Calculated properties

We ran r2SCAN on antiperovskite RhFe₃N in Pm3̄m, cubic and found that its root-mean-square Fermi speed ⟨v_F²⟩^(1/2) is 2.82 10⁵ m/s and its ωp↑² − ωp↓² (↑ majority spin, ↓ minority spin) is -1.1 eV².
When CoThH₅ in R32, rhombohedral is calculated with r2SCAN, the highest zone-centre vibrational wavenumber excluding the longitudinal-optical (LO) shift is 1830 cm⁻¹, the min. optical phonon freq. is 44 cm⁻¹ and the H vibrational wavenumber (in phase with its own images) is 1222 cm⁻¹.
When BiBa₃N in P6₃/mmc, hexagonal is calculated with r²SCAN+rVV10, the highest zone-centre vibrational wavenumber excluding the longitudinal-optical (LO) shift is 447 cm⁻¹, the wavenumber of the most intense infrared absorption band is 329 cm⁻¹, the strongest IR peak intensity normalized to the sum of all IR intensities is 51 %, the IR intensity of the strongest mode is 2616 km/mol per formula unit and the volume-normalized sum of all IR mode intensities is 30.34 km/mol per Å³.
When sodium aluminum tetrafluoride in C2, monoclinic is calculated with r2SCAN, the density is 2.61 g/cc, the E_compound − E_competing phases is 33 meV per atom and the cohesive energy Ec is 4.94 eV/atom.
We ran r2SCAN on SnK₂O₂ in P2₁2₁2₁, orthorhombic and found that its density is 3.50 g/cc, its E_compound − E_competing phases is -12 meV per atom and its cohesive energy Ec is 3.69 eV/atom.
We ran the Bethe-Salpeter equation (on r²SCAN's bands) on GaSbH₂Cl₂ in Imm2, orthorhombic and found that its BSE-calculated electron–hole binding energy of the lowest-lying spin-singlet exciton is 0.742 eV, its first bright exciton energy above S1 is 0.000 meV, its total oscillator strength of the lowest bright exciton is 5.19 per nm³, its lowest bright exciton oscillator strength for optimally polarised light is 15.6 per nm³ and its E(S1) − E(T1) is 191.0 meV.
We ran r2SCAN on CoBaP in P2₁3, cubic and found that its net spin moment is 0.00 Bohr magnetons per atom.
We ran r²SCAN+rVV10 on half-Heusler hafnium nickel stannide in F4̄3m, cubic and found that its volume is 18.5 Å^3/atom. In experiments on it, the volume is 18.77 Å³/atom (diffraction).
We ran r2SCAN on Na2MgGeO4 in I-4 and found that its volume is 13.1 Å^3/atom.
We ran r2SCAN on AlBaLi₈ in R3̄m, rhombohedral and found that its density is 1.49 g/cc, its cohesive energy Ec is 1.82 eV/atom and its density of states at the Fermi level is 0.509 per eV per atom.
We ran DD-r²SCANH on Li₂SiS₃ in Cmc2₁, orthorhombic and found that its theoretical energy band gap is 5.07 eV.
We ran HSE06 on Cs₂GeV₂O₈ in P3̄, trigonal and found that its theoretical Eg (direct) is 4.88 eV.
When beryllium polyphosphate in I4̄2m, tetragonal is calculated with r2SCAN, the ε∞ is 2.06.
We ran rev-vdW-DF2 on Be₂MgBr₆ in C2/m, monoclinic and found that its net spin moment is 0.00 Bohr magnetons per atom.
When PbB₂O₂F₄ in P1, triclinic is calculated with r2SCAN, the theoretical Eg (direct) is 5.23 eV.
When Ba2Sr2Sn3Si in Imm2 is calculated with PBEsol, the net spin moment is 0.00 Bohr magnetons per atom.